Simulation summary

TiWAu [P4/nmm], spin-orbit: if heavy / Ziman's formula (on r²SCAN's electron-phonon coupling, with PBEsol's spin-orbit correction) / phonon-limited (1/ρ)(dρ/dT) at T = 300 K 0.369 % per K
OPb$_{3}$Zr$_{5}$ [P6$_{3}$/mcm, no. 193] / r²SCAN / cell volume per atom 20.5 Å³ per atom
Ba2Sc2O5 [Pbam], (010) surface / r²SCAN / ionization potential 4.56 eV
pyrite-type GeN$_{2}$ [Pa-3, no. 205] / DD-RSH-CAM with spin-orbit coupling / theoretical E$_{gap}$ 3.99 eV
Cu$_{2}$GeHgSTe$_{3}$ [Cm, no. 8], (11-2) slab / r²SCAN+rVV10 / surface formation energy 0.51 J/m^2
B$_{2}$O$_{6}$Rb$_{3}$Y [P-3m1, no. 164] / HSE06 / theoretical minimum direct energy gap 4.52 eV / theoretical band gap including spin-orbit coupling 4.52 eV
MnO$_{6}$SbV [Pbcn, no. 60] / r²SCAN+U, from the elastic constants / longitudinal sound velocity v$_{l}$ (polycrystalline average) 6.76 km/s / polycrystalline shear wave velocity v$_{s}$ 3.65 km/s / Debye characteristic temperature from elastic data 541 K
BNiSe$_{3}$ [C2/m, no. 12] / HSE06 / theoretical E$_{gap}$ 0.41 eV
Sc4SbS2 [Cmcm] / r²SCAN+rVV10 / enthalpy of formation -1.61 eV atom⁻¹
double perovskite Bi$_{2}$MnNiO$_{6}$ [P2$_{1}$/c, no. 14] / r²SCAN+rVV10 / shear modulus G 69 GPa / E 184 GPa
C$_{3}$N$_{6}$Y$_{2}$ [R-3c, no. 167] / DD-r²SCANH with spin-orbit coupling / theoretical E$_{gap}$ 6.52 eV
Ga$_{2}$Mg$_{3}$Se$_{6}$ [C2, no. 5] / r²SCAN / bulk modulus 41 GPa
Hg3BeSe4 [I-42m], temperature: 300 / HSE06 / phonon thermal conductivity along c at 300 K from Boltzmann transport calculations with the HSE06 hybrid functional 0.98 W/(m K)
Ba$_{2}$BiLaO$_{6}$ [C2/m, no. 12] / HSE06 / magnetization M 0.00 Bohr magnetons per atom
GeMnO$_{14}$P$_{4}$ [P1, no. 1], temperature: 300 / r²SCAN+U / r2SCAN+U BTE 4ph share of heat-carrying phonon scattering at T = 300 K 15.8 % / phonon mean free path at 50% cumulative lattice thermal conductivity at 300 K (BTE, r2SCAN+U) 46.7 nm
GeN$_{3}$P [P2$_{1}$, no. 4] / HSE06 / maximum directional lattice thermal conductivity κ$_{lat}$ at T = 300 K (BTE with HSE06 force constants) 65.77 W/(m K) / Δκ$_{L}$/κ$_{L}$ from natural to isotopically pure composition (HSE06, 300 K) 5.5 %
NaFe2Mo3O12 [P-1] / HSE06, on the structure from r²SCAN+U, of the electrons alone, at long wavelengths / birefringence Δn 0.131 / optical index n 1.931
ordered Hg$_{0.5}$Zn$_{0.5}$Se$_{0.5}$S$_{0.5}$ [R3m, no. 160], temperature: 300 / HSE06 / phonon thermal conductivity along c at 300 K from Boltzmann transport calculations with the HSE06 hybrid functional 2.84 W/(m K)
In3VO6 [R-3], temperature: 300 / Boltzmann equation in PET-OMat, on a structure that the potential relaxed and DFT didn't / mean relative phonon linewidth at 300 K (BTE, machine-learning potential) 2.54 % / relative coherence contribution to the lattice thermal conductivity at 300 K (BTE, machine-learned potential) 8.21 % / four-phonon scattering fraction for heat-carrying phonons at 300 K (BTE, MLIP) 3.6 % / phonon mean-free-path at a normalised accumulated thermal conductivity of 0.5 at 300 K (Peierls–Boltzmann equation, ML interatomic potential) 61.9 nm
AlC$_{3}$La$_{3}$ [Pmma, no. 51] / r²SCAN / cell volume per atom 22.0 Å³ per atom
BeCd$_{3}$Se$_{4}$ [P-43m, no. 215] / r²SCAN+rVV10 / crystal density 5.47 g/cm³ / decomposition energy (negative if stable) 37 meV/atom / E$_{coh}$ 3.07 eV atom⁻¹
Ga$_{2}$SnTe [I-42d, no. 122] / r²SCANh / cell volume per atom 29.7 Å³ per atom
C$_{3}$Nb$_{4}$Si MAX phase / r²SCAN with the coupling to phonons / Sommerfeld coefficient γ (r2SCAN, SOC-corrected where applicable) 14.55 mJ/(mol K²)
BiO$_{3}$Zn [R3, no. 146] / r²SCAN+rVV10 / bulk modulus 137 GPa
zinc-blende SZn / first-order quasi-harmonic phonons in HSE06 (with r²SCAN's k-mesh correction) / HSE06 equilibrium volume at 300 K with phonon contributions 20.13 Å³ per atom / HSE06 share of the thermal expansion from γ > 0 modes offset by γ < 0 modes at 300 K 9 % [measured: volume = 19.09 Å³/atom (diffraction)]
La5Pb3Se [P63/mcm] / r²SCAN / magnetization M 0.11 Bohr magnetons per atom
ZnBe2Te3 [Cc] / TASK / theoretical difference between the minimum direct gap and the fundamental gap with the TASK functional 0.37 eV
Ce$_{3}$O$_{8}$Zr [P4/mmm, no. 123], (101) slab / r²SCAN / surface formation energy 0.97 J/m^2
Co$_{3}$Mn [Fm-3m, no. 225] / G₀W₀@PBEsol / excited-electron lifetime at 2 eV from one-shot GW on top of PBEsol 3.2 fs / inelastic mean free path λ for electrons at 2 eV from one-shot GW with a PBEsol starting point 0.9 nm / inelastic mean free path λ for electrons at 5 eV from one-shot GW with a PBEsol starting point 1.0 nm / PBEsol+G0W0 quasiparticle lifetime of holes 2 eV below the Fermi level 2.9 fs / hole λ$_{inel}$ (2 eV, G₀W₀ on PBEsol) 0.5 nm / majority/minority spin ratio of the hot-electron mean free path at 2 eV from one-shot GW on top of PBEsol 28.7
Ba$_{2}$O$_{18}$Ru$_{7}$ [P-1, no. 2] / HSE06 / theoretical E$_{gap}$ 1.14 eV
Al$_{3}$N$_{4}$Y [Cm, no. 8] / r²SCAN / cell volume per atom 12.2 Å³ per atom
BHf$_{5}$N$_{4}$ [R-3m, no. 166] / r²SCAN / cell volume per atom 12.1 Å³ per atom